Within DFT (LDA), AgC2N3 (silver(I) dicyanamide) (Pnma, no. 62) is found to have a computed width of the largest electronic gap close to EF of 3.451 eV and a computed energy gap between occupied and unoccupied states of 3.451 eV. Within DFT (r2SCAN), Ga5N2P2As (Imm2, no. 44) is found to have a computed width of the largest electronic gap close to EF of 0.858 eV and a computed energy gap between occupied and unoccupied states of 0.858 eV. A neutral Al vacancy (site 4 of 5) in Al5InAs5Sb (Cm, no. 8) (36 atoms per supercell) was studied in hybrid DFT (HSE06), where its computed width of the largest electronic gap close to EF equals 1.155 eV and its computed energy gap between occupied and unoccupied states equals 0.000 eV. Te substituting for V in tetragonal scheelite BiVO4 (I41/a) (1 in 4) was studied in B3PW91 (remark: doubtful: a hybrid seldom loses a moment, so this one has probably kept a false state from its start), where its computed width of the largest electronic gap close to EF equals 1.653 eV, its computed energy gap between occupied and unoccupied states equals 0.000 eV, its total magnetic moment per cell equals 0.000 μ_B and its maximum spin magnetic moment on a single atom equals 0.000 μ_B. Within GAM, a neutral Hg antisite on the Cd site (site 2 of 5) in HgCd5S3Se3 (Cm, no. 8) (36 atoms per supercell) is found to have a computed width of the largest electronic gap close to EF of 0.687 eV and a computed energy gap between occupied and unoccupied states of 0.687 eV. Within hybrid DFT (HSE06), CdPbNa2Cl6 (R3, no. 146) is found to have a computed width of the largest electronic gap close to EF of 4.490 eV and a computed energy gap between occupied and unoccupied states of 4.490 eV. Neutral Li at an interstitial site in cotunnite-type manganous fluoride (24 atoms per supercell) was studied in hybrid DFT (HSE06) (remark: not the ground state), where its computed width of the largest electronic gap close to EF equals 2.856 eV, its computed energy gap between occupied and unoccupied states equals 0.271 eV, its total magnetic moment per cell equals 39 μ_B and its maximum spin magnetic moment on a single atom equals 4.671 μ_B. In experiments on undoped MnF2 (rutile, P42/mnm), the band gap is 9.0 eV. Within hybrid DFT (HSE06), Se-site Br (site 5 of 5) in Sn4Ge4SSe7 (Pm, no. 6) (1-in-14 replacement) is found to have a computed width of the largest electronic gap close to EF of 0.883 eV and a computed energy gap between occupied and unoccupied states of 0.000 eV. Within DFT (r2SCAN), Sb-site Ge in ScSbO4 (I41md, no. 109) (1-in-4 replacement) is found to have a computed width of the largest electronic gap close to EF of 1.872 eV and a computed energy gap between occupied and unoccupied states of 0.000 eV. Mo2SSe3 (P3m1, no. 156) was studied in GFN1-xTB (tight binding) (remark: doubtful: it relaxed to a cell whose proportions differ from the given one's by over 8%), where its computed width of the largest electronic gap close to EF equals 0.800 eV and its computed energy gap between occupied and unoccupied states equals 0.800 eV. A neutral Ga antisite on the Al site (next to 4 P) in Al3Ga3P5As (P2, no. 3) (24 atoms per supercell) was studied in hybrid DFT (HSE06), where its computed width of the largest electronic gap close to EF equals 2.172 eV and its computed energy gap between occupied and unoccupied states equals 2.172 eV. Ag substituting for Hg in MgHg3Te4 (P-43m) (1 in 12) was studied in hybrid DFT (HSE06), where its computed width of the largest electronic gap close to EF equals 0.746 eV and its computed energy gap between occupied and unoccupied states equals 0.000 eV. A neutral Na vacancy (next to 3 S and 3 Se) in Nb2Na2Se3S (P3m1, no. 156) (32 atoms per supercell) was studied in hybrid DFT (HSE06), where its computed width of the largest electronic gap close to EF equals 0.765 eV and its computed energy gap between occupied and unoccupied states equals 0.000 eV. Within HISS, CoEu2S2Te2O14 (P-1, no. 2) (remark: doubtful) is found to have a computed width of the largest electronic gap close to EF of 3.510 eV. Within r2SCAN-L, a neutral Hf interstitial in HfY2MgO6 (R3, no. 146) (40 atoms per supercell) is found to have a computed width of the largest electronic gap close to EF of 3.389 eV and a computed energy gap between occupied and unoccupied states of 0.625 eV. Ag-site Lu in AgBC4N4 (silver tetracyanoborate) (P-43m, no. 215) (1-in-4 replacement) was studied in DD-PBE0, where its computed width of the largest electronic gap close to EF equals 5.666 eV, its computed energy gap between occupied and unoccupied states equals 2.055 eV and its total magnetic moment per cell equals 2 μ_B. Within hybrid DFT (HSE06), N-site C (site 3 of 6) in In3Sc2YN6 (Pmm2, no. 25) (1-in-12 replacement) (remark: doubtful: the run may have ended in a false, metastable or unconverged electronic or spin state) is found to have a computed width of the largest electronic gap close to EF of 1.459 eV, a total magnetic moment per cell of 0.500 μ_B and a maximum spin magnetic moment on a single atom of 0.247 μ_B. Within DD-PBE0, rutile germanium(IV) oxide (P42/mnm, no. 136) is found to have a computed width of the largest electronic gap close to EF of 4.472 eV and a computed energy gap between occupied and unoccupied states of 4.472 eV. In the lab, GeO2 (P42/mnm) shows a band gap of 4.68 eV (rutile, 10 K, optical absorption). Within DFT (LDA), Zn substituting for Al in In2Al2P3As (Fmm2) (1 in 8) is found to have a computed width of the largest electronic gap close to EF of 1.151 eV and a computed energy gap between occupied and unoccupied states of 0.000 eV. Cu-site vanadium (site 1 of 2) in kesterite-type copper zinc tin selenide (1-in-8 replacement) was studied in hybrid DFT (HSE06) (remark: doubtful: the moment doesn't fit the electron count, so bands are partly filled on this k-mesh), where its computed width of the largest electronic gap close to EF equals 0.682 eV, its computed energy gap between occupied and unoccupied states equals 0.000 eV, its total magnetic moment per cell equals 3.25 μ_B and its maximum spin magnetic moment on a single atom equals 2.564 μ_B. In experiments on undoped Cu2ZnSnSe4 (kesterite, I-4), the band gap is 1.05 eV (direct, at zone centre, diffuse reflectance and transmission). Within DFT (PBEsol), In-site Hg in CrInBaF6 (P3m1, no. 156) (1-in-6 replacement) is found to have a computed width of the largest electronic gap close to EF of 2.011 eV and a computed energy gap between occupied and unoccupied states of 0.000 eV. Within CAM-B3LYP, Gd2Cl3 (C2/m) (remark: doubtful) is found to have a computed width of the largest electronic gap close to EF of 3.158 eV and a computed energy gap between occupied and unoccupied states of 3.158 eV. Experiment gives it a band gap of 0.85 eV (electrical measurements). Within hybrid DFT (HSE06), LaYS3 (lanthanum yttrium sulfide) (P21/m, no. 11) is found to have a computed width of the largest electronic gap close to EF of 1.732 eV and a computed energy gap between occupied and unoccupied states of 1.732 eV. A neutral O interstitial in MgH4O2Br2 (C2/m, no. 12) (27 atoms per supercell) was studied in GW (G₀W₀@HSE06), where its computed width of the largest electronic gap close to EF equals 6.685 eV and its computed energy gap between occupied and unoccupied states equals 6.685 eV.